Q: What does HSE06 give for a freestanding sheet of ordered Sn₀.₅Ge₀.₅STe (remark: doubtful: this k-mesh is coarse for a metal)?
A: The work function is 5.39 eV.

Q: What does PBE give for Pb2ZrTiO6 (I4mm) (remark: doubtful: the cell and its end members may not have kept one structure)?
A: The energy of mixing from PbTiO3 and PbZrO3 in the P4mm structure is 12.10 meV/atom.

Task: estimate the WC result for the RuTiTe (110) surface (F-43m, #216) (6.4 Å film).
Answer: ionization potential 4.03 eV

Q: What does PBE give for ordered Hf₀.₅Ti₀.₅SiO₄ (I-4m2, #119)?
A: The lattice constant a is 6.513 Å and the lattice constant c is 5.963 Å.

Q: What does MACE-MPA-0 (machine-learned potential) give for the Zn_Al defect in Al₂Ga₃InP₆ (Pmm2, #25) (1 in 4)?
A: The substitution energy is 0.62 eV.

Task: estimate the LDA result for MoSeTe (C2/m, #12).
Answer: calculated band gap 0.60 eV

Q: What does LAK give for GaLaBaO₄ (P2₁2₁2₁, #19) (remark: doubtful: it includes the strain energy of another functional's geometry)?
A: The formation energy is -3.06 eV per atom.

Measurements on SnSe (orthorhombic (GeS-type, Pnma)) find an electron affinity of 4.03 eV ((100) face, photoemission plus optical absorption).
Task: estimate the PBEsol result for a freestanding sheet of orthorhombic SnSe (Pnma, #62) (3 layers).
Answer: electron affinity 3.73 eV